Q: What does EAM (force field) give for theta-Al<sub>2</sub>Cu in I4/mcm (under biaxial strain of +2.4% in the (100) plane, other dimensions fixed)?
A: The energy relative to the unstrained cell is 15.01 meV/atom and the mean in-plane stress, positive in tension is 6.313 GPa.

Q: What does DFT (LDA) give for SrCaAu<sub>2</sub>Sn<sub>2</sub> in P-3m1 (remark: doubtful: it includes the strain energy of another functional's geometry)?
A: The formation energy is -0.8 eV/atom.

Q: What does DFT-PBEsol give for Sn<sub>2</sub>Pb<sub>2</sub>GeSTe<sub>4</sub> in Imm2 (+1% equibiaxial strain in (001))?
A: The hole mass (harmonic mean over directions) is 0.097 m_e, the energy relative to the unstrained cell is 2.224 meV/atom and the mean in-plane stress, positive in tension is 1.264 GPa.

Task: estimate the MACE-MPA-0 (machine-learned potential) result for Pt3RhCo6 in P3m1.
Answer: shear modulus (Hill average) 94.67 GPa, Young's modulus (Hill average) 248.8 GPa, elastic constant C11 390.4 GPa, elastic constant C12 169.3 GPa, elastic constant C13 133.5 GPa and elastic constant C33 357.8 GPa

Task: estimate the DFT-r2SCAN result for Zn<sub>3</sub>SSe<sub>2</sub> in P3m1.
Answer: formation energy -0.9 eV/atom

Q: What does DFT-r2SCAN give for blue gold (AuIn<sub>2</sub>)?
A: The density of states within about 0.2 eV of the Fermi level is 0.331 states/eV per atom and the mean Fermi velocity is 12.17 10⁵ m/s.

Task: estimate the HSEsol result for NbMoMgC in P-3m1.
Answer: density of states within about 0.2 eV of the Fermi level 0.487 states/eV per atom

Task: estimate the CHGNet 0.3.0+D3(BJ) (machine-learned potential) result for C10H2I2O2S2 in P21/c (at 3 GPa).
Answer: volume 13 Å³/atom
Measurements on C10H2I2O2S2 (P21/c) at ambient pressure find a volume of 16.37 Å³/atom (93 K, diffraction).

Q: What does PBEsol+DMFT give for TaCo in Pmma (on the lattice of TaIr)?
A: The largest lasting moment of a d shell in the paramagnet is 0.365 μB, the largest instantaneous moment of a d shell is 1.523 μB and the mass enhancement of the quasiparticles is 1.439.

Task: estimate the DFT-r2SCAN result for Mn2Pt5Co in P3m1.
Answer: density of states within about 0.2 eV of the Fermi level 0.632 states/eV per atom, spin polarisation near the Fermi level 8.47 % and largest spin moment on one atom 4.035 μB

Q: What does DFT-HSE06 give for Cs<sub>3</sub>SO<sub>4</sub>F in I4/mcm?
A: The electron effective mass is 0.42 m_e.

Task: estimate the MACE-MPA-0 (machine-learned potential) result for LiAl<sub>2</sub>NbO<sub>6</sub> in R3.
Answer: formation energy -2.8 eV/atom